DFT results

crystal	space group	case	method	result
kyanite (Al2SiO5)	P-1	pH: 7	a Pourbaix diagram (r2SCAN, with tabulated energies of ions and oxides)	thermodynamic driving force for aqueous decomposition at pH 7 and a potential of 1.23 V 0.03 eV per atom; fraction of non-O, non-H atoms dissolved or released as gas at pH 7 and 1.23 V 0.00 %; volume of O-bearing solid corrosion products normalized to the volume of material consumed (pH 7, 1.23 V) 1.8
Fe4Ga4B	P4/mcc	-	a learned potential, on slabs that it relaxed and DFT didn't	area-weighted surface energy of the Wulff shape (MLIP-relaxed slabs, no DFT relaxation) 1.40 J/m2; surface area share of the dominant form in the equilibrium morphology (slabs relaxed by ML potential, not DFT) 36 %; flatness of the Wulff construction from slabs optimized with a machine-learned interatomic potential and not with DFT 1; Wulff shape elongation (MLIP-relaxed slabs, no DFT relaxation) 1.14; sphericity Ψ of the Wulff construction from slabs optimized with a machine-learned interatomic potential and not with DFT 0.95
(20-1) Ca5Si2N6 surface	C2/m	-	r2SCAN	specific surface energy 1.16 J/m2
TaWN	P4/nmm	-	r2SCAN	modulus of rigidity 192 GPa; Young's modulus 485 GPa
Ta2ReAl3	P63/mmc	-	r2SCAN	bulk modulus B_0 202 GPa
HfMo2O8	P-31c	-	r2SCAN	ΔE_f -2.55 eV per atom
Li2Ta4O11	R-3c	-	r2SCANh	computed band gap 4.83 eV
RbHf3B9	P6/mmm	-	r2SCAN	ρ_calc 7.59 g/cm3; cohesive energy per atom 6.38 eV per atom; DOS(E_F) 0.202 per eV per atom
CaLu2ZrSeS5	P1	-	r2SCAN+rVV10	net magnetic moment μ 0.00 Bohr magnetons per atom
(310) Cr4ZrN5 surface	I4/m	-	PBEsol	work function 3.41 eV
FeRh2O4	I41/amd	-	r2SCAN+U	net magnetic moment μ 0.00 Bohr magnetons per atom
Ac5Ni6Rh4B10C5	I4/mmm	(118) surface, no spin	r2SCAN	specific surface energy 1.29 J/m2